Simulation summary

Ti2MoB2 [P4/mbm], (201) surface; r2SCAN; surface energy σ 2.85 J m⁻²
Na2Sn(SO4)2 [R-3m, no. 166]; r2SCAN; calculated energy band gap 4.40 eV
NaCdAsO4 [Pnma, no. 62]; r2SCAN; bulk modulus K 80 GPa
rutile HfO2 [P42/mnm], no spin; r2SCAN; V/N 12.6 A^3/atom [lab value: HfO2 (P21/c): volume 11.53 Å³/atom (diffraction)]
Sc5Si6 [Cmmm, no. 65], (1 1 1) face; r2SCAN; workfunction 4.12 eV
Y3Pt5Cu2 [P4/mbm], (100) surface; r2SCAN; surface energy σ 1.41 J m⁻²
Ca2SeS [P-4m2, no. 115], (2 0 1) face; r²SCAN+rVV10; surface energy σ 0.67 J m⁻²
NiAl2O4 (nickel(II) aluminate) [Fd-3m, no. 227]; r2SCAN; G-modulus 66 GPa; Young modulus 180 GPa
Ca4NiO6 [R-3c, no. 167]; DD-r²SCANH; calculated energy band gap 3.59 eV
CuGa3As2Te2 [Fmm2, no. 42]; HSE06+D3; formation energy -0.32 eV/atom
MgInF5 [C2/c]; r²SCAN+rVV10; formation energy -3.26 eV/atom
Ba2NF [R-3m]; G0W0@r²SCAN, before the exciton; one-shot GW bandgap before subtracting the exciton binding energy 2.15 eV
CaLaMgSbO6 [Pc, no. 7]; HSE06; formation energy -2.68 eV/atom
BaSrLuBiO6 [Pc, no. 7]; r2SCAN; single-particle level of the hole polaron measured from the VBM 1.25 eV; self-trapped hole (STH) binding energy 0.333 eV
Li4Ta3NbO12 [R3, no. 146]; r²SCAN+rVV10; G-modulus 89 GPa; Young modulus 218 GPa
SmGaSb2 [C222_1, no. 20], (1 3 1) face; r2SCAN (remark: on the Ga side of (131), C next to Ga, O to Ga and Sm); DFT-r2SCAN energy of side-by-side CO2 dissociation products -0.31 eV